Computed values

| Crystal | Space group | System | Functional | Remark | Result | experimental value |
|---|---|---|---|---|---|---|
| Ru4GeSi3 | R3 | - | DFT (r2SCAN) | - | atomic volume 13.4 Å³ per atom | - |
| InAl5AsSb5 | Cm | - | PET-OMAD-S (machine-learned potential) | without LO-TO splitting | highest phonon wavenumber at q = 0 (without LO–TO splitting) 338 cm⁻¹ | - |
| ordered PdIn0.5Al1.5 | Fmm2 | - | MACE-MPA-0 (machine-learned potential) | - | atomic volume 17.2 Å³ per atom | - |
| marcasite FeS2 | Pnnm | +0.8% uniaxial strain along [001] | PET-OMat-S (machine-learned potential) | - | atomic volume 13.6 Å³ per atom | unstrained FeS2 (Pnnm): volume 13.61 Å³/atom (diffraction) |
| AlBi2TiO6 | R3 | +1.5% shear strain between [11-20] and [0001] | DFT (PBEsol) | - | mean NN distance 2.004 Å; distance from bismuth to the closest atom in its first coordination shell 2.348 Å; maximum first-shell Bi–neighbour separation r_max 2.506 Å | - |
| Ca2ScNbO6 | P4/mmm | - | DFT (PBE) | doubtful | hole conductivity effective mass (directional harmonic mean) 1.378 m_e | - |
| hcp Ag | P63/mmc | -3.6% biaxial strain in the (0001) plane, other dimensions held | GFN1-xTB (tight binding) | without LO-TO splitting | highest phonon wavenumber at q = 0 (without LO–TO splitting) 186 cm⁻¹ | - |
| AlB2-type LuB2 | P6/mmm | -0.5% biaxial strain in the (0001) plane | DFT (r2SCAN) | - | near-Fermi-level density of states (DOS, window half-width ≈ 0.2 eV) 0.264 states/eV per atom; mean carrier speed at the Fermi energy 7.242 10⁵ m/s; energy relative to the unstrained structure 1.040 meV per atom; mean in-plane stress σ_∥ (positive = tensile) -2.393 GPa | - |
| ZrSi3O8 | Cmmm | - | HSEsol | - | theoretical minimum vertical band gap 4.737 eV | - |
| Al3YN4 | P3m1 | on the lattice of ScAl3N4 | DFT (PBEsol) | - | conduction-band effective mass 0.35 m_e | - |
| SiO2 | Ima2 | +1% biaxial strain in the (001) plane | PBE+D3 | - | theoretical minimum vertical band gap 5.860 eV | unstrained SiO2 (P42/mnm): optical gap 8.75 eV (single crystal, 290 K, optical absorption threshold) |
| NaH4N3C3O4 | P-1 | -1% uniaxial strain along [001] | PBE+D3(BJ) | - | energy relative to the unstrained structure 0.301 meV per atom; tension-positive uniaxial stress -0.840 GPa | - |
| InGaAs2 | Aem2 | - | DFT (PBEsol) | - | atomic volume 25.4 Å³ per atom | - |
| tausonite (TiSrO3) | - | +3% biaxial strain in the (001) plane, other dimensions held | DFT (PBE) | - | mean electronic dielectric constant ε_∞ 6.336 | unstrained TiSrO3 (cubic perovskite, Pm-3m): electronic permittivity 5.1 (single crystal, ellipsometry) |
| GaSc5N6 | P-3m1 | - | DFT (PBEsol) | - | E_form -1.74 eV/atom | - |
| SnO2 | P3221 | at 4 GPa | DFT (PBEsol) | - | theoretical band gap 1.41 eV | SnO2 (tetragonal) at ambient pressure: band gap 3.6 eV (bulk value) |
| CdBaSbF | P4/nmm | - | RPBE | - | theoretical band gap 0.36 eV | - |
| ZrTiCl8 | P2 | +0.5% biaxial strain in the (001) plane | CHGNet 0.3.0+D3(BJ) (machine-learned potential) | - | energy relative to the unstrained structure 0.120 meV per atom; mean in-plane stress σ_∥ (positive = tensile) 0.158 GPa | - |
| Sn2CaSrO6 | P4/mmm | - | revTPSS | doubtful: it includes the strain energy of another functional's geometry | E_form -2.27 eV/atom | - |
| Lu2O3 | P-4m2 | on the lattice of Gd2O3 | DFT (PBEsol) | - | mean NN distance 2.265 Å; average of the 6 shortest interatomic distances from the Lu site 2.305 Å | - |
| Mg2ZnSSe2 | I-4m2 | - | DFT (PBEsol) | - | conduction-band effective mass 0.17 m_e | - |
| rocksalt HoAs | - | - | DFT (PBEsol) | not the ground state | atomic volume 23.5 Å³ per atom | volume 24.00 Å³/atom (diffraction) |
| Hg2La | P6/mmm | -1% biaxial strain in the (0001) plane | DFT (r2SCAN) | - | atomic volume 26.4 Å³ per atom | unstrained Hg2La (P6/mmm): volume 25.83 Å³/atom (diffraction) |
| PbHfSrBaO6 | Pmm2 | - | DFT (PBE) | doubtful | hole conductivity effective mass (directional harmonic mean) 1.300 m_e | - |